Computed values

Task: estimate the DFT (LDA) result for Au₃TaS₂Te₂ (#35) (-2.4% (010) biaxial strain).
Answer: volume 25.6 A^3/atom

Q: What does MACE-MPA-0 (machine-learned potential) give for InBPSb (#160) (at 3 GPa)?
A: The volume is 21.4 A^3/atom.

Task: estimate the Stillinger-Weber (force field) result for Zn₂SSe (#160).
Answer: volume 21.4 A^3/atom

Q: What does r²SCAN+rVV10 give for In2AsN (P-4m2) (-3% biaxial strain in the (001) plane)?
A: The volume is 20.7 A^3/atom.

Task: estimate the DFT (PBEsol) result for GeSi₅ (#12).
Answer: volume 20.5 A^3/atom

Q: What does DFT (PBE) give for AgCd (#221)?
A: The volume is 19.3 A^3/atom.
When it is measured, the volume is 18.46 Å³/atom (diffraction).

Q: What does DFT (PBEsol) give for TiVO₄ (#14)?
A: The volume is 10.0 A^3/atom.

Q: What does BLYP give for GeSiC2 (R3m)?
A: The volume is 11.7 A^3/atom.

Task: estimate the DFT (PBEsol) result for ZrSi2O6 (C222).
Answer: volume 17.1 A^3/atom

Task: estimate the PET-OMAD-S (machine-learned potential) result for TaWB₂ (#166).
Answer: volume 11.4 A^3/atom

Task: estimate the DFT (r2SCAN) result for alpha-NaAlO2 (R-3m).
Answer: volume 9.4 A^3/atom

Task: estimate the SevenNet-l3i5 (machine-learned potential) result for Cs4RhPtF12 (P-3m1).
Answer: volume 20.1 A^3/atom

Task: estimate the optB88-vdW result for Mo₂S₃Se (#156).
Answer: volume 19.2 A^3/atom

Q: What does DFT (LDA) give for B2NP (P-6m2)?
A: The volume is 11.8 A^3/atom.

Q: What does PET-OMat-S (machine-learned potential) give for BiAlO3 (R3m) (+3% biaxial strain in the (0001) plane)?
A: The volume is 12.1 A^3/atom.

Q: What does DFT (PBEsol) give for MgZnGe₂O₆ (#8)?
A: The volume is 10.8 A^3/atom.